r²SCAN+rVV10 with independent particles and HSE06's gap predicts that AlScCO (space group P6_3mc, #186) (gap: HSE06, wavelength: 589, thickness: 500) has an electronic contribution to the relative permittivity at the independent-particle level of 6.48.
As measured, LaAlO3 (R-3c) has an electronic permittivity of 4.51 (perovskite, single crystal, FTIR reflectivity with factorized TO-LO fit). r²SCAN with independent particles and HSE06's gap gives rhombohedral lanthanum aluminium oxide (gap: HSE06, wavelength: 589, thickness: 500) an electronic contribution to the relative permittivity at the independent-particle level of 4.09.
r²SCAN+rVV10 with independent particles and HSE06's gap gives grossite (monocalcium dialuminate) (gap: HSE06, wavelength: 589, thickness: 500) an electronic contribution to the relative permittivity at the independent-particle level of 2.58.